In experiments on Y2S3 (monoclinic, P21/m), the band gap is 2.58 eV.
Task: estimate the DFT (r2SCAN) result for trigonal Y2S3 (P-3m1).
Answer: theoretical band gap 2.2 eV

Q: What does DFT-PBEsol give for Pt6SiGe3 (C2/m) (-0.8% uniaxial strain along [100])?
A: The volume is 16 Å³ per atom.

Task: estimate the PET-OMat-S (machine-learned potential) result for rhombohedral ordered MgSe0.75Te0.25 (R3m).
Answer: energy of formation -1.1 eV per atom

In experiments on unstrained FeC2N2S2 (C2/m), the band gap is 3.2 eV (powder, diffuse reflectance).
Task: estimate the HISS result for monoclinic FeC2N2S2 (C2/m) (+1.5% strain along [100], no Poisson relaxation) (remark: not the ground state).
Answer: theoretical band gap 3.7 eV

Task: estimate the DFT (r2SCAN) result for KCdSbI5Br (P1) (remark: doubtful).
Answer: hole mass (harmonic mean over directions) 2.153 m_e

Task: estimate the hybrid DFT (HSE06) result for tetragonal ordered Pd2Ge0.5Si0.5 (P4/mmm).
Answer: lowest optical phonon at the zone centre (negative if imaginary) 93.49 cm⁻¹

Q: What does DFT (r2SCAN) give for rock-salt YN (Fm-3m) (under uniaxial strain of -3% in the [001] direction) (remark: without LO-TO splitting)?
A: The top optical phonon is 311 cm⁻¹.

Task: estimate the CHGNet 0.3.0 (machine-learned potential) result for monoclinic Zn5Se3STe (Cm) (under biaxial strain of -1% in the (001) plane).
Answer: volume 24 Å³ per atom

Task: estimate the DFT-PBEsol result for hexagonal AlScSi (P-62m).
Answer: resistivity at 300 K 60 μΩ cm

Task: estimate the hybrid DFT (HSE06) result for rhombohedral GaAl2B6 (R-3m).
Answer: energy of formation 0.1 eV per atom

In the lab, Fe2O3 (R-3c) shows a formation enthalpy of -821.3 kJ/mol (α, 298 K).
Q: What does r2SCAN+rVV10 give for rhombohedral Fe2O3 (R-3c) (remark: doubtful)?
A: The energy of formation is -1.6 eV per atom.

Q: What does HSE06+D3(BJ) give for triclinic Hg3Sb2BrCl (P1) (remark: doubtful: the cell and its end members may not have kept one structure)?
A: The energy of mixing from Hg3Sb2Br2 and Hg3Sb2Cl2 in the P-1 structure is 0.541 meV/atom.